{"compound": "SnBi₂Te₄", "space_group": "I4̄m2, no. 119", "system": "ε_[001] = -0.5%, uniaxial", "method": "MACE-MPA-0 (machine-learned potential)", "mean atomic volume [A^3/atom]": 35.5}
{"compound": "39R-SiC", "system": "ε_[0001] = +0.75%, uniaxial", "observed": "unstrained SiC (P3m1): volume 10.34 Å³/atom (diffraction)", "method": "GGA-PBEsol", "mean atomic volume [A^3/atom]": 10.4}
{"compound": "double perovskite Cs₂NaInCl₆", "system": "-1.6% (001) biaxial strain", "method": "PET-OMAD-S+D3(BJ) (machine-learned potential)", "mean atomic volume [A^3/atom]": 26.9}
{"compound": "Zn₃S₂Se", "space_group": "P3m1, no. 156", "system": "under an applied pressure of 3 GPa", "method": "GGA-PBE", "effective mass of electrons [m₀]": 0.16}
{"compound": "Al₂AsSb", "space_group": "P4̄m2, no. 115", "method": "GGA-PBE", "mean atomic volume [A^3/atom]": 26.7}
{"compound": "Hf2IrAgSn2", "space_group": "R3m", "method": "DFT-LDA", "lowest zone-center optical phonon frequency (negative if imaginary) [cm^-1]": 74.91}
{"compound": "α-SnO", "space_group": "P4/nmm", "system": "+2.4% uniaxial strain along [001]", "observed": "unstrained SnO (P4/nmm): volume 17.46 Å³/atom (diffraction)", "method": "PBE+D3(BJ)", "mean atomic volume [A^3/atom]": 17.8}
{"compound": "Na2MnZnP2", "space_group": "P-4m2", "method": "GGA-PBE", "total magnetic moment per atom [Bohr magnetons per atom]": 0.00}
{"compound": "GeSi₂", "space_group": "Imma, no. 74", "system": "under an applied pressure of 4.5 GPa", "method": "GGA-PBEsol", "directionally averaged hole effective mass (harmonic mean) [m₀]": 0.190}
{"compound": "InAl₃NAs₃", "space_group": "Cm, no. 8", "system": "+2% (001) biaxial strain", "method": "GGA-PBEsol", "lattice parameter a [Å]": 7.934, "b [Å]": 7.874, "c [Å]": 6.506, "density [g/cc]": 4.421, "mean nearest-neighbor separation [Å]": 2.175, "shortest As–X distance (X in the first shell) [Å]": 2.444}
{"compound": "shcherbinaite (V₂O₅)", "system": "-2.4% (001) biaxial strain", "method": "GGA-PBEsol", "effective mass of electrons [m₀]": 3.09}
{"compound": "SnGeSiO₆", "space_group": "P2, no. 3", "method": "SevenNet-0 (machine-learned potential)", "mean atomic volume [A^3/atom]": 17.6}
{"compound": "rutile WO2", "space_group": "P42/mnm", "system": "at 2.5 GPa", "method": "rVV10", "DOS near EF (about ±0.2 eV) [states/eV per atom]": 0.271}
{"compound": "Cr4GaSiC2", "space_group": "P-6m2", "method": "PET-OMat-S (machine-learned potential)", "ΔEf [eV atom⁻¹]": -0.19}
{"compound": "Pb₂RuTaO₆", "space_group": "P4/mmm, no. 123", "method": "DFT-LDA", "DOS near EF (about ±0.2 eV) [states/eV per atom]": 0.368, "spin polarisation near the Fermi level [%]": -22.08, "largest on-site spin moment [Bohr magnetons]": 0.564}
{"compound": "TaW₃", "space_group": "Pm3̄n, no. 223", "system": "-2% (110) biaxial strain", "method": "GGA-PBEsol", "density [g/cc]": 18.85, "mean nearest-neighbor separation [Å]": 2.594, "shortest W–X distance (X in the first shell) [Å]": 2.492, "d_max from W to its first coordination shell [Å]": 3.153, "(110) out-of-plane strain [%]": 2.132}